According to r2SCAN+U, Fe3RuV2O12 (Cc) has a mean atomic volume of 10.4 Å3/atom. At the r²SCAN level, Sr2MgMn2P2O2 (R-3m) shows a mean atomic volume of 20.3 Å3/atom. According to r2SCAN+rVV10, Mn2Br3Cl3 (R3) has a mean atomic volume of 25.1 Å3/atom. At the r2SCAN+rVV10 level, NaAuSb (P63mc) shows a mean atomic volume of 22.2 Å3/atom. According to r²SCAN, NdMnNi3B (P6/mmm) has a mean atomic volume of 13.4 Å3/atom. According to r²SCAN, NiRu2B2 (P4/mbm) has a mean atomic volume of 9.6 Å3/atom. According to r2SCAN+rVV10, Na4TlBr5 (I4/m) has a mean atomic volume of 28.2 Å3/atom. At the r²SCAN level, Mn3FeSe5 (Cm) shows a mean atomic volume of 23.0 Å3/atom. At the r²SCAN level, Ti4WMoAl2 (P4/mmm) shows a mean atomic volume of 15.9 Å3/atom. At the r²SCAN level, AgCa2YSe4 (Cmmm) shows a mean atomic volume of 25.2 Å3/atom. According to r2SCANh, HfW2O8 (P-3m1) has a mean atomic volume of 16.6 Å3/atom. At the GGA-PBE level, HoLuS2 (R-3m) shows a mean atomic volume of 20.1 Å3/atom. According to r2SCAN+U+rVV10, TlMoCl3 (P21/m) has a mean atomic volume of 27.5 Å3/atom. According to GGA-PBE, NaFeAlH6 (F-43m) has a mean atomic volume of 7.0 Å3/atom. At the r2SCAN+U+rVV10 level, MnO(OH) (Pna21) shows a mean atomic volume of 9.2 Å3/atom. Experiment gives MnO(OH) (Pnma) a volume of 8.72 Å³/atom (diffraction). According to r²SCAN, Mg2CdBi2 (R3m) has a mean atomic volume of 32.1 Å3/atom. According to r²SCAN, U4FeSi3 (I4/mcm) has a mean atomic volume of 18.6 Å3/atom. According to r²SCAN, 4H-ZnS has a mean atomic volume of 19.6 Å3/atom. As measured, it has a volume of 19.81 Å³/atom (4-layer polytype, diffraction). According to GGA-PBE, LiAg2Al (Fm-3m) has a mean atomic volume of 15.9 Å3/atom. When it is measured, the volume is 15.74 Å³/atom (diffraction). According to rev-vdW-DF2, Rb2C6I (P-3m1) has a mean atomic volume of 19.2 Å3/atom. At the HSE06 level, cation-ordered rock salt Li3NbO4 shows a mean atomic volume of 9.2 Å3/atom. In the lab, Li3NbO4 (I-43m) shows a volume of 9.30 Å³/atom (295 K, diffraction). At the r2SCAN+rVV10 level, CsBiTe2 (P-3m1) shows a mean atomic volume of 40.6 Å3/atom. According to GGA-PBEsol, Ac2CuTl (P4/mmm) has a mean atomic volume of 29.4 Å3/atom. According to r²SCAN, Ca4MnO5 (R-3m) has a mean atomic volume of 13.1 Å3/atom. At the r²SCAN level, KBa3Ag4O8 (I4/mmm) shows a mean atomic volume of 16.5 Å3/atom. According to r²SCAN, FeBeB (Pnma) (ISPIN = 1) has a mean atomic volume of 7.4 Å3/atom. At the r²SCAN level, Cs2MgGe4 (Fddd) shows a mean atomic volume of 39.0 Å3/atom. At the r2SCAN+rVV10 level, α-AgGaO2 (R-3m) shows a mean atomic volume of 11.8 Å3/atom. Measurements on AgGaO2 (Pna21) find a volume of 13.59 Å³/atom (293 K, diffraction). At the r²SCAN level, Au2MnGa (P4/mmm) shows a mean atomic volume of 16.8 Å3/atom. At the r²SCAN level, KCr2Si2O8 (Cm) shows a mean atomic volume of 9.9 Å3/atom. At the r²SCAN level, U2Rh3Si5 (Ibam) shows a mean atomic volume of 16.6 Å3/atom. At the GGA-PBEsol level, Sm5MgBi3 (P63/mcm) shows a mean atomic volume of 27.9 Å3/atom.